{"formula": "PdSe", "sg": "P42/m", "xc": "DFT-r2SCAN", "electronic density of states near the Fermi level (within about 0.4 eV) [states/eV per atom]": 0.145}
{"formula": "BiTeCl (bismuth tellurium chloride)", "sg": "P6₃mc", "case": "-0.75% uniaxial strain parallel to [0001]", "xc": "rVV10", "computed minimum direct energy gap [eV]": 0.978, "lab value": "BiTeCl (P63mc): band gap 0.77 eV (an absorption edge that doping may raise slightly, at 5 K, by infrared transmission, on thin flakes)"}
{"formula": "PbFeF₄ (lead iron fluoride)", "sg": "I4/mcm", "xc": "PBE+U", "average volume per atom [Å³/atom]": 15.9}
{"formula": "Fe-Rh-Pd compound FeRh₂Pd", "sg": "P4mm", "xc": "WC", "computed energy gap [eV]": 0.00}
{"formula": "orthorhombic perovskite barium metatitanate", "case": "biaxially strained by -2% in the (100) plane", "xc": "DFT-PBEsol", "average volume per atom [Å³/atom]": 12.5, "lab value": "unstrained BaTiO3 (Amm2): volume 12.87 Å³/atom (diffraction)"}
{"formula": "GaBAsSb", "sg": "Pmm2", "xc": "MACE-MPA-0 (machine-learned potential)", "remark": "doubtful: it relaxed to a cell whose proportions differ from the given one's by over 8%", "ΔEf [eV per atom]": 0.11}
{"formula": "GdScO₃ (gadolinium scandium oxide)", "sg": "P3m1", "xc": "MACE-MPA-0 (machine-learned potential)", "c11 [GPa]": 222.0, "c12 [GPa]": 142.7, "c13 [GPa]": 92.62, "c33 [GPa]": 161.9, "c44 [GPa]": 70.05}
{"formula": "ZrPbSi2O8", "sg": "Pmmm", "xc": "revPBE", "remark": "doubtful: it includes the strain energy of another functional's geometry", "ΔEf [eV per atom]": -1.84}
{"formula": "wurtzite ZnS", "sg": "P63mc", "xc": "Stillinger-Weber (force field)", "lowest ω_opt(Γ) (< 0 if imaginary) [cm⁻¹]": 84.95}
{"formula": "Pb₄SeTe₃", "sg": "R3̄m", "xc": "DFT (LDA)", "cell parameter a [angstrom]": 4.458, "unit-cell edge length c [angstrom]": 43.63, "crystal density [g/cm³]": 8.562, "⟨dNN⟩ [angstrom]": 3.134, "minimum first-shell distance around Te [angstrom]": 3.184, "maximum first-shell bond length around tellurium [angstrom]": 3.190}
{"formula": "Ba₂TiSnO₆ (barium titanium tin oxide)", "sg": "P4/mmm", "case": "biaxially strained by -2.25% in the (001) plane", "xc": "PET-OMat-S (machine-learned potential)", "average volume per atom [Å³/atom]": 13.5}
{"formula": "gamma-zirconium monohydride", "case": "under an applied pressure of 6 GPa", "xc": "DFT-PBE", "cell parameter a [angstrom]": 3.170, "unit-cell edge length c [angstrom]": 4.971, "crystal density [g/cm³]": 6.133, "⟨dNN⟩ [angstrom]": 2.014, "minimum first-shell distance around Zr [angstrom]": 2.014, "maximum first-shell bond length around zirconium [angstrom]": 2.014, "lab value": "ZrH (P42/mmc) at ambient pressure: a = 3.243, c = 4.948 Å (diffraction)"}
{"formula": "LaCrO₃ (lanthanum orthochromite)", "sg": "R3̄c", "case": "+1.5% uniaxial strain parallel to [0001]", "xc": "DFT-PBEsol", "avg. transverse strain εT [%]": -0.433}
{"formula": "CuLaNCl", "sg": "R3m", "xc": "HSEsol", "computed energy gap [eV]": 3.22}
{"formula": "NaMnP (sodium manganese phosphide)", "sg": "P4/nmm", "case": "biaxially strained by -1% in the (100) plane", "xc": "DFT-PBEsol", "computed energy gap [eV]": 0.00}
{"formula": "Heusler MnPd2Ge", "sg": "Fm-3m", "xc": "DFT-PBEsol", "cell parameter a [angstrom]": 6.121, "crystal density [g/cm³]": 9.858, "⟨dNN⟩ [angstrom]": 2.651, "minimum first-shell distance around Pd [angstrom]": 2.651, "maximum first-shell bond length around palladium [angstrom]": 2.651, "lab value": "a = 6.174 Å (L2_1, additional phase present)"}